DFT results

GaScO3 (space group R3) was studied in DFT-PBEsol, where its cell volume per atom equals 11 Å^3/atom.
A nanosheet of ordered Sn0.5Ge0.5Se1.25S0.75 (under an in-plane biaxial strain of -1.2%) was studied in DFT-PBEsol, where its mean distance to the closest neighbouring atom equals 2.498 Å, its thickness between the outermost atoms equals 3.144 Å, its shortest center-to-vertex distance in the S coordination polyhedron equals 2.416 Å and its longest S–neighbour distance in the first coordination sphere equals 2.563 Å.
Within DFT-PBEsol, TiF2 (space group Fm-3m) is found to have a cell volume per atom of 11 Å^3/atom. As measured, TiF2 (Fm-3m) has a volume of 11.42 Å³/atom (diffraction).
Within MACE-MPA-0 (machine-learned potential), Pb2TiSnO6 (space group Amm2) is found to have a cell volume per atom of 14 Å^3/atom.
Mn6FeCu (space group Pm-3) was studied in PET-OMat-S (machine-learned potential), where its enthalpy of formation equals 0.1 eV atom⁻¹.
Within GW (G₀W₀@PBE), ordered Mg0.75Zn0.25O (space group Pm-3m) (+1% [110] uniaxial strain) is found to have a theoretical E_gap of 4.2 eV.
ordered In0.5Al0.5P0.5As0.5 (space group Pmm2) (-1% [100] uniaxial strain) was studied in PBEsol+D3(BJ) (remark: doubtful), where its CBM effective mass equals 0.10 m_e.
L10 TiGa (space group P4/mmm) (+2.4% biaxial strain in the (001) plane) was studied in SCAN (remark: without LO-TO splitting), where its highest-frequency Γ mode without LO–TO splitting equals 232 cm^-1.
ordered In0.25Al0.75P0.5As0.5 (space group Pmm2) was studied in DFT-PBEsol (remark: doubtful), where its mean high-frequency relative permittivity equals 9.717.
Within PET-OMat-S (machine-learned potential), Ca3Cu2FeO6 (space group P4/mmm) (+1% biaxial strain in the (001) plane) is found to have a cell volume per atom of 12 Å^3/atom.
LiBi2 (space group Cmcm) was studied in WC, where its theoretical E_gap equals 0.0 eV.
Within DFT-PBEsol, ordered Mg0.5Zn0.5O (space group C2/m) (biaxially strained by -1.5% in the (001) plane) is found to have a longest Mg–neighbour distance in the first coordination sphere of 2.137 Å and a perpendicular strain ε_⊥ along the (001) normal of 1.261 %.
Within SevenNet-l3i5 (machine-learned potential), Cd2MgSSe2 (space group I-4m2) is found to have a C44 of 22.87 GPa, an isotropic Poisson ratio (VRH) of 0.344, a longitudinal sound velocity v_l (polycrystalline) of 3.988 km/s, a transverse elastic wave velocity in the polycrystal of 1.946 km/s and a θ_D^el of 215.0 K.
Within PET-MAD-S 1.6 (machine-learned potential), Rb4PBr (space group P-6m2) is found to have a cell volume per atom of 38 Å^3/atom.
gadolinium hexaboride (space group Pm-3m) (under an applied pressure of 2.5 GPa) was studied in DFT (LDA), where its theoretical E_gap equals 0.0 eV.
Within r2SCAN+rVV10, ordered GeZr0.5Ti0.5O3 (space group I4mm) is found to have a lowest zone-center optical phonon frequency (negative if imaginary) of -222.7 cm^-1.